Compound & Space group & System & Method & Remark & Volume [Å³ per atom] & measured \\
\hline
CuK$_{2}$As & #63 & at p = 1.5 GPa & PBE & - & 27.1 & - \\
Ce & P63/mmc & - & MACE-MPA-0 (machine-learned potential) & doubtful: it relaxed to a cell whose proportions differ from the given one's by over 8% & 26.6 & Ce (Fm-3m): volume 34.37 Å³/atom (diffraction) \\